First-principles data

Within PBE, GaCuAsBr (I212121, no. 24) is found to have a volume of 24.9 Å³/atom. Within PBE, Cu2GaAlTe4 (I-4) (+1% biaxial strain in the (001) plane, other dimensions held) is found to have a computed band gap of 0.48 eV. When Cu2GaAlTe4 (alloy, I-42d) is measured, the band gap is 1.45 eV (nanostructure). C14 Mn2Ti was studied in revTPSS, where its volume equals 12.2 Å³/atom. Measurements on it find a volume of 13.27 Å³/atom (diffraction). Within PET-MAD-S 1.6 (machine-learned potential), Li6MgF8 (Fm-3m) (-1% biaxial strain in the (110) plane) is found to have an energy relative to the unstrained cell of 0.782 meV/atom and a mean in-plane stress, positive in tension of -1.421 GPa. Within MACE-MPA-0+D3(BJ) (machine-learned potential), ordered LaTa0.5Nb0.5O4 (P2, no. 3) is found to have a lowest optical phonon at the zone centre (negative if imaginary) of 101.3 cm⁻¹. A-type Y2O3 (P-3m1, no. 164) was studied in r2SCAN, where its formation energy equals -3.88 eV/atom. In the lab, Y2O3 (Ia-3) shows a formation enthalpy of -1907 kJ/mol, or -3.953 eV/atom (298 K). Within PBE+D3(BJ), BiHgAg2 (F-43m, no. 216) is found to have a density of states within about 0.2 eV of the Fermi level of 0.582 states/eV per atom and a mean Fermi velocity of 8.061 10⁵ m/s. Ca2VN3 (C2/c) (at 4 GPa) was studied in PBEsol, where its static dielectric constant equals 16.4. A free-standing 2D crystal of W3S4Se2 (+3% uniaxial strain along a shortest lattice vector, other dimensions held) was studied in GFN1-xTB (tight binding), where its energy relative to the unstrained cell equals 8.901 meV/atom and its uniaxial stress, positive in tension equals 3.021 N/m. NbAg3S4 (P-43m, no. 215) was studied in r2SCAN, where its bulk modulus equals 25 GPa. Within PBE+D3(BJ), Sn3HfS7Se (Pm, no. 6) (-1% uniaxial strain along [100]) is found to have a lattice constant a of 6.320 Å, a lattice constant b of 3.666 Å, a lattice constant c of 11.75 Å, a density of 5.111 g/cm³, a mean distance to the nearest neighbour of 2.567 Å and a shortest distance from S to its first shell of neighbours of 2.506 Å. InKS2 (R-3m, no. 166) was studied in TASK, where its electron effective mass equals 0.51 m_e. Within r2SCAN, SnGe4C (P3m1, no. 156) is found to have a formation energy of 0.54 eV/atom. Within MACE-MPA-0+D3(BJ) (machine-learned potential), ordered Mg0.25Cd0.5Zn0.25Te (Cm, no. 8) (-1% uniaxial strain along [001]) is found to have an energy relative to the unstrained cell of 0.379 meV/atom and a uniaxial stress, positive in tension of -0.367 GPa. Tl2CsScF6 (I4/m) was studied in r2SCAN, where its volume equals 20.2 Å³/atom. Within PBE+D3(BJ), InAlS3 (Cm) (-3% uniaxial strain along [010]) is found to have a lattice constant a of 6.341 Å, a lattice constant b of 3.565 Å, a lattice constant c of 8.985 Å, a density of 3.892 g/cm³, a mean distance to the nearest neighbour of 2.397 Å and a shortest distance from In to its first shell of neighbours of 2.455 Å.